Calculations on RbCdSbBr₆ (#149) with hybrid DFT (HSE06) yield a calculated band gap of 3.79 eV. Experimentally, YAuGe (P63mc) has a band gap of 0 eV (a metal, no gap). Calculations on orthorhombic YAuGe (Cmcm) with r2SCAN+SOC yield a calculated band gap of 0.00 eV. With DFT-PBEsol, we obtain for the tetragonal W<sub>3</sub>B<sub>2</sub>(101) surface (P4/mbm) (slab thickness = 7.0 Å) a calculated band gap of 0.00 eV. Measurements on bulk Ti3Sb (phase not stated) find a band gap of 0 eV (a metal, no gap). Calculations on the cubic Ti<sub>3</sub>Sb(111) surface (Pm-3m) (slab thickness = 11.8 Å) with DFT-PBEsol yield a calculated band gap of 0.00 eV. Calculations on the (010) face of monoclinic cesium ozonide (CsO<sub>3</sub>) (P2<sub>1</sub>/c) (slab thickness = 9.0 Å) with hybrid DFT (HSE06) (remark: doubtful: the cell's symmetry or starting geometry may have kept it from a lower structure) yield a calculated band gap of 0.00 eV. With hybrid DFT (HSE06), we obtain for rhombohedral CaCu<sub>2</sub>Al (R-3m) a calculated band gap of 0.00 eV. Calculations on an atomically thin sheet of monoclinic NbFe<sub>2</sub>Te<sub>3</sub> (P2<sub>1</sub>/m) (1 monolayer) with r2SCAN+rVV10 yield a calculated band gap of 0.00 eV. With DFT-PBEsol, we obtain for monoclinic IrPdSi<sub>2</sub> (P2<sub>1</sub>/m) a calculated band gap of 0.00 eV. Measurements on bulk CdO (Fm-3m) find an optical gap of 2.5 eV (direct). Calculations on the (110) face of tetragonal cadmium(II) oxide (CdO) (I4/m) (slab thickness = 12.8 Å) with hybrid DFT (HSE06) yield a calculated band gap of 1.82 eV. Calculations on the (11-20) surface of NiCu3Al3 (R3m) (6.7 Å film) with HSEsol yield a calculated band gap of 0.00 eV. Calculations on orthorhombic Sr<sub>6</sub>AsPSb<sub>2</sub> (Pmm2) with optB88-vdW yield a calculated band gap of 0.91 eV. With DFT-PBEsol, we obtain for orthorhombic Mo<sub>4</sub>RuPt<sub>2</sub>Ni (Amm2) a calculated band gap of 0.00 eV.